We ran r²SCAN on InScO3 in R3c and found that its atomic volume is 12.2 Å^3/atom.
We ran GGA-PBEsol on Zr4HfO10 in R-3m (at 8 GPa) and found that its atomic volume is 10.5 Å^3/atom.
We ran DFT-LDA on CaZn₆O₇ in Imm2 and found that its formation energy is -2.04 eV atom⁻¹.
When CrMn₂GaN in P4/mmm (P4/mmm order with 33% unlike pairs) is calculated with SevenNet-l3i5 (machine-learned potential), the atomic volume is 10.8 Å^3/atom.
We ran GGA-PBEsol on SrCaRu2O6 in P4/mmm (at 8 GPa) and found that its calculated VBM–CBM gap is 0.00 eV.
When S₂SiO₆ in P2₁/c (on the lattice of Se2SiO6) is calculated with DFT-LDA, the mean nearest-neighbour distance is 1.576 angstrom and the average distance from the S site to its 3 nearest neighbors is 1.553 angstrom.
We ran GGA-PBEsol on NaLaHf2O6 in P4/mmm (remark: doubtful) and found that its electron effective mass m* is 0.58 m_e.
When SnSi5C2 in Cm (-1.5% biaxial strain in the (001) plane) is calculated with GGA-PBE, the atomic volume is 16.3 Å^3/atom.
We ran rev-vdW-DF2 on W₂MoTaS₈ in P3m1 (remark: doubtful: it includes the strain energy of another functional's geometry) and found that its formation energy is -1.08 eV atom⁻¹.
When AgIn₅S₈ in F-43m (+1% biaxial strain in the (001) plane) is calculated with SevenNet-0 (machine-learned potential), the atomic volume is 23.8 Å^3/atom.
When TiSi₃Ge₄ in P-43m is calculated with DFT-LDA (remark: without LO-TO splitting), the highest optical phonon frequency at Γ is 371 1/cm.
We ran r²SCAN on ZrSi₃O₈ in P3 (+1.6% uniaxial strain along [0001]) and found that its elastic strain energy is 1.966 meV/atom and its uniaxial stress (+ tensile, − compressive) is 2.353 GPa.
When Cs4CaCo3F12 in P1 is calculated with PBE+U, the atomic volume is 17.9 Å^3/atom.
We ran GGA-PBE on Ni₆GeSi in P4/mmm (-1% biaxial strain in the (001) plane) (remark: doubtful) and found that its density of states N(E) averaged over approximately E_F ± 0.2 eV is 0.485 states/eV per atom.
We ran r2SCAN+D3(BJ) on InGaS₃ in R-3 (+1.5% uniaxial strain along [0001]) and found that its elastic strain energy is 1.669 meV/atom and its uniaxial stress (+ tensile, − compressive) is 1.799 GPa.
We ran GGA-PBE on ZrSn3S8 in R-3m (-0.75% biaxial strain in the (0001) plane) and found that its electron effective mass m* is 0.47 m_e.
When Ag₂MnTlF₇ in Imma is calculated with PBE+U, the highest spin magnetic moment among all atomic sites is 4.610 μ_B.
As measured, YTaO4 (C2/c) has a formation enthalpy of -2067 kJ/mol (powder, 298 K, oxide melt solution calorimetry). When M-YTaO4 in C2/c is calculated with SevenNet-l3i5 (machine-learned potential), the formation energy is -3.25 eV atom⁻¹.
We ran GGA-PBEsol on InMgBiH₆ in P3m1 and found that its atomic volume is 13.6 Å^3/atom.
We ran GGA-PBEsol on GaAl₂N₃ in I-4m2 and found that its VRH shear modulus G is 114.3 GPa, its Young's modulus (Voigt–Reuss–Hill average) is 287.5 GPa, its elastic constant C11 is 390.4 GPa, its elastic constant C12 is 49.33 GPa and its elastic constant C13 is 155.4 GPa.
We ran r²SCAN on MnCoPt3Ni3 in P-4m2 (remark: doubtful: it includes the strain energy of another functional's geometry) and found that its formation energy is -0.15 eV atom⁻¹.
When NbAg in P4/nmm (-0.5% biaxial strain in the (001) plane) is calculated with GGA-PBEsol, the density of states N(E) averaged over approximately E_F ± 0.2 eV is 0.815 states/eV per atom, the Fermi velocity averaged over the Fermi surface is 3.942 10⁵ m/s, the elastic strain energy is 0.580 meV/atom and the mean in-plane stress (negative in compression) is -1.208 GPa.
When a sheet of MoSSe (-1% biaxial strain in its plane) is calculated with rSCAN, the VBM depth below vacuum is 5.82 eV.
When MnCoVO₄ in C2/m is calculated with PBE+U, the atomic volume is 12.2 Å^3/atom.